Calculated properties

formula	space group	case	functional	remark	result	experimental value
tetragonal TaCuGa2	P4/mmm	-	r2SCAN meta-GGA	-	density of states within about 0.2 eV of the Fermi energy 0.206 states/eV per atom; mean carrier speed at the Fermi energy 7.925 10⁵ m/s; isotropic shear modulus μ (Hill approximation) 83.57 GPa; Young's modulus E in the Hill approximation 213.5 GPa; elastic constant C11 256.9 GPa; elastic constant C12 110.2 GPa	-
cubic ScAgCuMg	F-43m	-	r2SCAN+rVV10	-	heat of formation -0.21 eV per atom	-
trigonal YKSe2	P-3m1	-	r2SCANh	-	computed band gap 2.97 eV	-
AgAl3	P2/c	-	OFR2	-	density of states within about 0.2 eV of the Fermi energy 0.333 states/eV per atom	-
Rh4PtAl5	P4/mmm	-	PET-MAD-S 1.6 (machine-learned potential)	-	heat of formation -1.13 eV per atom	-
Cd3Cu2ZnO6	C2	-	DFT (PBEsol)	-	cell volume per atom 16.6 Å^3/atom	-
orthorhombic V3TiC4	Cmmm	-	HSE06 hybrid DFT	-	density of states within about 0.2 eV of the Fermi energy 0.403 states/eV per atom	-
monoclinic BaSrCd2F8	Cm	-	r2SCAN meta-GGA	-	electron effective mass m* 0.60 m0	-
rhombohedral SrGe2	R-3m	-	MACE-MPA-0 (machine-learned potential)	-	cell volume per atom 26.7 Å^3/atom	SrGe2 (P-3m1): volume = 25.11 Å³/atom (diffraction)
orthorhombic SeO2	Ama2	-	HSE06 hybrid DFT	-	computed band gap 4.97 eV	-
RbMgBi	P4/nmm	-2.25% biaxial strain in the (110) plane, other dimensions held	r2SCAN meta-GGA	-	computed min. direct gap 1.035 eV	-
orthorhombic Ti3VRh2Pt2	Fmmm	-	DFT (PBEsol)	not the ground state; doubtful	cell volume per atom 14.4 Å^3/atom	-